Calculated properties

We ran DFT-PBE on C1 O1 Ti2 in R-3m, rhombohedral (fixed Hf<sub>2</sub>CO cell) and found that its average DOS within approximately ±0.2 eV of the Fermi level is 0.522 states/eV per atom and its Fermi velocity averaged over the Fermi surface is 3.092 10⁵ m/s. When RuNiSi4 in R-3m is calculated with DFT-r2SCAN, the average DOS within approximately ±0.2 eV of the Fermi level is 0.325 states/eV per atom. When beta′-AgZn is calculated with optB88-vdW, the mean atomic volume is 16 Å³/atom. Experimentally, AgZn (Pm-3m) has a volume of 15.72 Å³/atom (diffraction). We ran PET-OMAD-S (machine-learned potential) on LuAgSn in P-62m and found that its mean atomic volume is 22 Å³/atom. We ran DFT-PBEsol on Co3 Ru2 Ta1 in P3m1, trigonal and found that its ΔH<sub>f</sub> is 0.2 eV/atom. When Ga1 O6 Sc3 in R3, rhombohedral ((11-20)-plane biaxial strain: +1.5%) is calculated with DFT-PBEsol (remark: doubtful), the CBM effective mass is 1.69 m_0. We ran DFT-PBEsol on B2 In2 W1 in Imm2, orthorhombic (+3.38% shear deformation between [100] and [010]) and found that its nearest-neighbor distance averaged over all atoms is 2.103 Å, its min. B–1NN distance is 1.718 Å and its longest B bond length in the first coordination shell is 1.718 Å. When N3 Nb1 Zr2 in P-3m1, trigonal (+2% (0001) biaxial strain, out-of-plane dimension fixed) is calculated with DFT-PBEsol, the average DOS within approximately ±0.2 eV of the Fermi level is 0.387 states/eV per atom and the direction-averaged in-plane stress σ<sub>ip</sub> (positive for tension) is 11.92 GPa.